Computed values

- MgInSiN<sub>3</sub> in P4<sub>2</sub>nm: DFT (r2SCAN) density ρ 4.59 g/cm^3, decomposition energy ΔE<sub>d</sub> (compound minus competing phases) 90 meV atom⁻¹, cohesive energy of the solid 4.71 eV per atom
- LiNi<sub>5</sub>CoO<sub>8</sub> in Immm: r²SCAN+U volume per atom 9 A^3/atom
- Ta<sub>6</sub>AuC<sub>5</sub> in P6<sub>3</sub>/mmc: DFT (r2SCAN) shear modulus 140 GPa, Young's modulus E 361 GPa
- Nb<sub>3</sub>Rh<sub>2</sub>As<sub>2</sub> in I4/mmm: r²SCAN+rVV10 magnetization M 0.0 Bohr magnetons per atom
- phoenicochroite (dilead chromate oxide): r²SCAN+rVV10 magnetization M 0.0 Bohr magnetons per atom
- ScMo2N3 in P3m1: DFT (r2SCAN) magnetization M 0.0 Bohr magnetons per atom
- CuNi2O4 in C2/c: hybrid DFT (HSE06) volume per atom 10 A^3/atom
- Mg<sub>3</sub>O<sub>2</sub>S in Pmmn: r²SCAN+rVV10 E<sub>f</sub> -2.5 eV per atom
- Ti<sub>5</sub>SiSb<sub>2</sub> in Pnma: DFT (r2SCAN) density ρ 5.99 g/cm^3, decomposition energy ΔE<sub>d</sub> (compound minus competing phases) 57 meV atom⁻¹, cohesive energy of the solid 4.79 eV per atom, Fermi-level density of states 0.54 per eV per atom
- V<sub>2</sub>FeIr in Ama2: DFT (r2SCAN) calculated electronic band gap 0.0 eV
- Cs<sub>2</sub>Cu<sub>3</sub>SbF<sub>11</sub> in Pm: r²SCAN+U E<sub>f</sub> -2.3 eV per atom
- LaTa2NbN6 in I4/mmm: DFT (r2SCAN) magnetization M 0.0 Bohr magnetons per atom
- bismuth orthophosphate in I4<sub>1</sub>/a: DFT (r2SCAN) density ρ 7.16 g/cm^3, decomposition energy ΔE<sub>d</sub> (compound minus competing phases) 45 meV atom⁻¹, cohesive energy of the solid 4.88 eV per atom; vs measured: BiPO4 (P21/m): density 6.323 g/cm³
- GaAl3O6 in P-1: hybrid DFT (HSE06) calculated electronic band gap 5.8 eV; vs measured: GaAl3O6 (alloy, R-3c): band gap 7.88 eV (film, XPS energy-loss onset)
- magnesium aluminium oxide in I-42m: r²SCAN, of the electrons alone, at long wavelengths refractive index n 1.625, Δn 0.044; vs measured: MgAl2O4 (spinel, Fd-3m): refractive index 1.723 (at 589 nm)
- Zn<sub>2</sub>InNbN<sub>4</sub> in Pc: DFT (r2SCAN) volume per atom 13 A^3/atom
- V<sub>3</sub>Ni<sub>20</sub>P<sub>6</sub> in Fm-3m, double counting: fixed, bands: pbesol, kelvin: 600: PBEsol+DMFT at 600 K with a fixed double counting minimum of the magnetic-ion character at the VBM and at the CBM (DMFT, 0 if gapless or if the gap is set by a wide band) 0.00 %
- BaNi3Se4 in Pc: DFT (r2SCAN) E<sub>f</sub> -0.8 eV per atom
- YBiO<sub>4</sub> in P2/c: G₀W₀@r²SCAN (with r²SCAN's spin-orbit coupling added) calculated direct bandgap E<sub>g</sub>,dir (G0W0 with SOC) 2.34 eV, calculated G0W0+SOC direct–fundamental gap difference 0.06 eV
- OsSe2 in Pa-3: r²SCAN+rVV10 bulk modulus B 178 GPa
- ScTi<sub>14</sub>FeC<sub>15</sub>H in I-4m2: DFT-PBEsol density ρ 4.99 g/cm^3, decomposition energy ΔE<sub>d</sub> (compound minus competing phases) 81 meV atom⁻¹, Fermi-level density of states 0.26 per eV per atom
- BeNi4Al6SiO16 in I-42d: DFT (r2SCAN) volume per atom 9 A^3/atom
- PtCu<sub>2</sub>P<sub>2</sub> in P-1: r²SCAN+rVV10 density ρ 9.02 g/cm^3, decomposition energy ΔE<sub>d</sub> (compound minus competing phases) 87 meV atom⁻¹, cohesive energy of the solid 4.69 eV per atom, Fermi-level density of states 0.16 per eV per atom
- MgCd<sub>2</sub>Te<sub>3</sub> in Cmc2<sub>1</sub>, light: lamp, lifetime: 1, gap: HSE06, bands: semilocal: AMSET (on r²SCAN's bands) electron mobility in the cell 289.5 cm²/(V s), hole mobility in the cell 23.4 cm²/(V s)